When O2 Ti1(11-21) [No. 150] is calculated with DFT-r2SCAN, the surface energy is 1.04 J/m². Experiment gives O2 Ti1 (rutile, P42/mnm) a mean surface energy of 2.2 J/m² (surface enthalpy).
We ran DFT-r2SCAN on Be1 Po1 [No. 186] (temperature: 300) and found that its lattice thermal conductivity in its best direction at 300 K by the Boltzmann equation in r2SCAN is 36.17 W/(m K), its mean lattice thermal conductivity with one isotope of each element at 300 K by the Boltzmann equation in r2SCAN is 35.63 W/(m K), its share of the heat-carrying phonons' scattering that is by four-phonon collisions at 300 K by the Boltzmann equation in r2SCAN is 10.1 %, its free path beyond which half of the heat is carried at 300 K by the Boltzmann equation in r2SCAN is 114.1 nm, its lattice thermal conductivity along a at 300 K by the Boltzmann equation in r2SCAN is 36.17 W/(m K) and its lattice thermal conductivity along b at 300 K by the Boltzmann equation in r2SCAN is 36.17 W/(m K).
We ran PBE0 on Cs1 O3 Sb1 [No. 12] and found that its static dielectric constant is 10.7.
When C4 Ta3 V1 [No. 65] is calculated with DFT-r2SCAN, the bulk modulus is 304 GPa.
We ran DFT-r2SCAN on wurtzite MgTe and found that its volume is 33.8 Å³ per atom. As measured, it has a volume of 32.42 Å³/atom (diffraction).
We ran r2SCAN+D3 on Be2 F6 Li1 N1 O1 [No. 152] and found that its density is 2.12 g/cm³ and its energy above competing phases is 30 meV/atom.
When Ag1 Cu2 Se4 Ta1 [No. 111] (temperature: 600, bands: hse06, carriers: holes, doping: 19) is calculated with phonons at Γ and the response to a field (r2SCAN), the static permittivity, as AMSET was given it is 6.3 and the polar phonon's effective energy is 23 meV.
We ran HSE06+D3 on S12 Ta1 Tc1 W4 [No. 59] and found that its calculated band gap with spin-orbit coupling is 1.04 eV, its density is 7.66 g/cm³ and its energy above competing phases is 12 meV/atom.
When Li1 Mg1 Pd1 Si1 [No. 216] is calculated with DFT-r2SCAN, the volume is 14.2 Å³ per atom.
We ran r2SCAN+rVV10 on Ba3 Pb1 Se4 [No. 221] and found that its shear modulus is 23 GPa and its Young's modulus is 59 GPa.
When Ba2 O6 Sb1 Sn1(001) [No. 139] is calculated with r2SCAN+rVV10 (remark: may be polar), the surface energy is 0.93 J/m².
We ran r2SCAN with the gap of HSE06, with independent particles on Al3 Ga1 Se6 [No. 1] and found that its film's extinction coefficient k at 193 nm is 1.85 and its film's refractive index n at 193 nm is 2.68.
When Y4ZrN3Cl4 [R-3m] is calculated with r2SCAN+D4, the volume is 18.9 Å³ per atom.
We ran B3LYP on O8 Sn1 Ti3 [No. 12] and found that its calculated band gap is 5.17 eV.
When CaAl2SiS6 [Cmce] is calculated with DFT-PBEsol, the density is 2.38 g/cm³ and the energy above competing phases is 25 meV/atom.
We ran DFT-r2SCAN on Cu1 H1 O5 V1 Zn1 [No. 19] (remark: the magnetic order is undecided) and found that its magnetic moment is 0.11 μB per atom.
When B1 Re2 Ta1 [No. 63] (gap: HSE06) is calculated with r2SCAN, with independent particles, the thickness for an optical density of 3 at 193 nm is 38 nm, the film's refractive index n at 193 nm is 1.91 and the film's extinction coefficient k at 193 nm is 2.80.
We ran DFT-r2SCAN on RhBe2Al [Fm-3m] and found that its density is 5.65 g/cm³, its energy above competing phases is 299 meV/atom, its cohesive energy is 4.58 eV/atom and its states at Fermi level is 0.32 per eV per atom.
We ran DFT-r2SCAN on Be2 C2 Ta1 [No. 164] and found that its density is 8.64 g/cm³, its cohesive energy is 6.52 eV/atom and its states at Fermi level is 0.187 per eV per atom.
We ran r2SCAN+rVV10 on Ir1 Pd1 Pt1 [No. 129] and found that its ratio of the second-greatest to the greatest of the three principal plasma energies is 1, its share of sunlight that a flat surface absorbs is 18 %, its transmittance of daylight through a film 10 nm thick is 15 %, its plasmonic quality −ε1/ε2 at 633 nm is 1.14, its reflectance at 633 nm is 80 % and its contrast of the reflectance between polarisations at 633 nm is 1 points.
When Al4 Be1 Mg1 Mn2 Mo3 O16 [No. 156] (temperature: 300, mass of: Al, mass: 69.7) is calculated with Boltzmann equation in r2SCAN, with Al's mass set to 69.7, the mean width of the phonons, as a share of their frequency, at 300 K by the Boltzmann equation in r2SCAN, with one element's mass changed is 1.16 %, the share of the lattice thermal conductivity that is tunnelling between modes at 300 K by the Boltzmann equation in r2SCAN, with one element's mass changed is 3.00 %, the share of the heat-carrying phonons' scattering that is by four-phonon collisions at 300 K by the Boltzmann equation in r2SCAN, with one element's mass changed is 3.3 % and the free path beyond which half of the heat is carried at 300 K by the Boltzmann equation in r2SCAN, with one element's mass changed is 108.3 nm.
When Pd2 Si1 [No. 139] is calculated with DFT-r2SCAN, the root-mean-square Fermi velocity is 9.34 10⁵ m/s.
We ran r2SCAN+rVV10 on As1 Bi1 O4 [No. 11] and found that its magnetic moment is 0.00 μB per atom.
When Co1 Ni1 Pt1(011) [No. 44] is calculated with DFT-r2SCAN, the surface energy is 2.21 J/m².